Computed values

With r²SCAN, we obtain for lead tetroxide [Pbam] an optical transition energy (median) of 5.777 eV.
With PET-OMat-S (machine-learned potential), we obtain for Mg1 Ni1 Rh6 [C2/m] a volume of 14 A^3/atom.
Calculations on As2 Ga1 In1 O1 Rb2 [Cm] (pressure: 3 GPa) with GGA-PBEsol yield a conduction-band effective mass of 0.27 mₑ.
With GGA-PBE, we obtain for Fe2Tl2As [Fmm2] a volume of 22 A^3/atom.
Calculations on Co1 In3 Pd4 [P2/m] (+1.6% (001) biaxial strain, out-of-plane dimension fixed) with r²SCAN yield a total magnetic moment per atom of 0.0 μB/atom.
Calculations on TiTaS2Se2 [C2/m] with r2SCAN+D3(BJ) yield a ΔHf of -1.3 eV/atom.
Calculations on SrAg2Te2 [I4/mmm] with RPA@r2SCAN yield a ΔE relative to P-3m1 of 61.45 meV per atom.
Calculations on Ag1 Hg2 Mg4 Rh1 [R-3m] with GGA-PBEsol yield a N(E) within ~0.2 eV of EF of 0.341 states/eV per atom.
With GGA-PBEsol, we obtain for BaCoNi3O8 [R-3m] (on the lattice of CaCoNi3O8) a N(E) within ~0.4 eV of EF of 0.560 states/eV per atom, a degree of spin polarisation around EF of 34.59 %, an isotropic shear modulus μ (Hill approximation) of 44.26 GPa, a Young's modulus (Voigt–Reuss–Hill average) of 121.9 GPa, an elastic stiffness constant C11 of 297.6 GPa and an elastic stiffness constant C12 of 147.7 GPa.
Calculations on corundum-type vanadium trioxide with r²SCAN yield a volume of 10 A^3/atom. As measured, it has a volume of 9.88 Å³/atom (diffraction).
With DFT-LDA, we obtain for Hf7 N4 Ta1 [P3m1] (constrained to the TaNb7N4 lattice) a computed band-gap energy of 0.0 eV.
With BEEF-vdW, we obtain for Ag1 Al3 Pr1 [I4mm] a computed band-gap energy of 0.0 eV.
Calculations on ordered Ti2Al0.5Ga0.5C [P-6m2] with r²SCAN yield a volume of 14 A^3/atom.
Calculations on Sc1 Zn4 Zr1 [P6_3mc] (constrained to the ScAgZn4 lattice) with HSE yield a computed band-gap energy of 0.0 eV.
Calculations on Au3I2ClBr6 [C2/m] with r²SCAN yield a ⟨d⟩ from the Au site to its 6 NNs of 2.933 angstrom.
With Stillinger-Weber (force field), we obtain for S1 Se1 Te1 Zn3 [Imm2] an isotropic shear modulus μ (Hill approximation) of 34.41 GPa, a Young's modulus (Voigt–Reuss–Hill average) of 91.12 GPa, a VRH Poisson's ratio of 0.324, a longitudinal wave velocity of the polycrystalline aggregate of 5.118 km/s, a polycrystalline shear wave velocity of 2.611 km/s and a Debye temperature from elastic constants of 302.6 K.
Calculations on Pb1 Ta2 W3 [Cmmm] with DFT-LDA yield a computed band-gap energy of 0.0 eV.
Calculations on Pb5 S3 Sn1 Te3 [P3m1] with WC yield a volume of 29 A^3/atom.
With SevenNet-0+D3(BJ) (machine-learned potential), we obtain for I2 S2 Zr1 [P-1] (biaxial ε∥ = +0.5%, (001) plane) a strain energy Es of 0.211 meV per atom and a mean in-plane stress σ∥ (positive = tensile) of 0.240 GPa.
Calculations on Zr4Co2NiZn [R-3m] with GGA-PBEsol yield a volume of 16 A^3/atom.
Calculations on Hf3TiTa4Si4 [Amm2] (-2% uniaxial strain along [010]) with GGA-PBEsol yield a volume of 17 A^3/atom.
Calculations on Mo1 O6 Pb3 [C2/m] (biaxial ε∥ = -1%, (001) plane) with HSE yield a volume of 15 A^3/atom.
Calculations on As1 Au1 C2 Ti4 [P-6m2] with revTPSS yield a N(E) within ~0.2 eV of EF of 0.723 states/eV per atom.
With r²SCAN, we obtain for Pd5Ni4 [Immm] (-1% uniaxial strain along [100]) a total magnetic moment per atom of 0.6 μB/atom.
With GLLB-SC, we obtain for lithium metatantalate [Pnma] (pressure: 3 GPa) a computed direct band gap of 5.298 eV. Measurements on LiTaO3 (R3c) at ambient pressure find a smallest direct gap of 4.9 eV (298 K).
With evGW0@PBEsol, we obtain for Pb3 Se1 Te2 [P-3m1] a computed band-gap energy of 1.0 eV.
With r²SCAN, we obtain for K1 Na1 Rb1 Sb1 [P-6m2] a ΔHf of -0.6 eV/atom.
With r²SCAN, we obtain for silver metasilicate [P2_12_12_1] (+1.5% (001) biaxial strain, out-of-plane dimension fixed) a conduction-band effective mass of 0.50 mₑ.
Calculations on ScNiZnAl [F-43m] with MACE-MPA-0 (machine-learned potential) yield an isotropic shear modulus μ (Hill approximation) of 42.58 GPa, a Young's modulus (Voigt–Reuss–Hill average) of 112.6 GPa, an elastic stiffness constant C11 of 143.6 GPa, an elastic stiffness constant C12 of 86.51 GPa, an elastic stiffness constant C44 of 55.65 GPa and a VRH Poisson's ratio of 0.322.
Calculations on Mo1 Se6 W2 [P-6m2] (biaxial ε∥ = -0.75%, (0001) plane) with PET-MAD-S 1.6+D3(BJ) (machine-learned potential) yield a strain energy Es of 1.551 meV per atom and a mean in-plane stress σ∥ (positive = tensile) of -1.588 GPa.
With SevenNet-l3i5 (machine-learned potential), we obtain for BaAsO3 [Fm-3m] (remark: without LO-TO splitting) a highest phonon wavenumber at q = 0 (without LO–TO splitting) of 655 cm⁻¹.
Calculations on HfSiSe [P4/nmm] (+1% biaxial strain in the (100) plane) with r²SCAN yield a strain energy Es of 1.941 meV per atom and a mean in-plane stress σ∥ (positive = tensile) of 1.726 GPa.